Calculations on rhombohedral ordered Mg0.5Zn0.5Te (space group #160) with PBEsol yield a cell length a of 4.401 Å, a length of lattice vector c of 21.83 Å, a mass density of 4.693 g/cc and an average nearest-neighbor distance of 2.667 Å.

Calculations on Al2B4N5P (space group Cm) with r²SCAN yield a N(E) within ~0.4 eV of EF of 0.086 states/eV per atom.

With PBE, we obtain for hexagonal Ti6AlSiC4 (space group #187) an E_form of -0.8 eV per atom.

With r²SCAN, we obtain for monoclinic ordered Mg5Al1.5In0.5 (space group #8) a N(E) within ~0.4 eV of EF of 0.345 states/eV per atom.

Calculations on tetragonal ordered Sr0.5Ba0.5HfO3 (space group #123) with HSE06 yield a calculated E_gap of 5.1 eV.

With rSCAN, we obtain for orthorhombic La2HgPbSi2 (space group #44) a N(E) within ~0.2 eV of EF of 0.346 states/eV per atom.

With MACE-MPA-0 (machine-learned potential), we obtain for orthorhombic ordered Hf0.25Zr0.25Ti0.5S2 (space group #25) a minimum optical phonon frequency ω_min at the Γ point (imaginary modes negative) of -127.1 cm⁻¹.

With r2SCAN+rVV10, we obtain for rock-salt hafnium monocarbide an atomic volume of 12 Å^3/atom.

Calculations on BaSrTi2O6 (space group P4/mmm) (P4/mmm order with 33% unlike pairs) with PW91 yield a calculated E_gap of 1.8 eV. When Ba0.5Sr0.5TiO3 (alloy, Pm-3m) is measured, the optical gap is 3.96 eV (film).

With r²SCAN, we obtain for TaW3Si3Ge (space group Pmm2) a N(E) within ~0.2 eV of EF of 0.487 states/eV per atom.

Calculations on trigonal ScBiAl2O6 (space group #164) with MACE-MPA-0 (machine-learned potential) yield a C44 of 120.8 GPa, a Voigt-Reuss-Hill Poisson ratio ν_VRH of 0.313, an aggregate compressional wave velocity VP of 6.738 km s⁻¹, a transverse wave speed cT in a polycrystalline solid of 3.515 km s⁻¹ and a Debye temperature from elastic constants of 514.6 K.

Calculations on orthorhombic TiVO4 (space group #65) ((100)-plane biaxial strain: -1.6%) with PBEsol yield a calculated E_gap of 0.0 eV.

With r²SCAN, we obtain for MgCu2SiSe4 (space group Pmn21) a cell length a of 7.949 Å, a cell parameter along the b axis of 6.783 Å, a length of lattice vector c of 6.513 Å, a mass density of 4.685 g/cc, an average nearest-neighbor distance of 2.356 Å and a shortest Mg–X distance (X in the first shell) of 2.555 Å. Measurements on it find a = 7.953, b = 6.797, c = 6.507 Å (single crystal, 293 K, single-crystal X-ray diffraction, on the paper's own axes) and a density of 4.676 g/cm³ (orthorhombic, single crystal, calculated from X-ray cell).

With SevenNet-0+D3(BJ) (machine-learned potential), we obtain for SrAl2HfO6 (space group Imm2) (-1.5% uniaxial strain along [100]) a strain energy of 1.859 meV per atom and a uniaxial normal stress (compression negative) of -3.884 GPa.

With PBEsol, we obtain for a nanosheet of SnNb2Se6 (cell parameters taken from SnNb2S6) a calculated E_gap of 0.0 eV.

With optB88-vdW, we obtain for hexagonal Al2NP (space group #187) a calculated E_gap of 0.3 eV.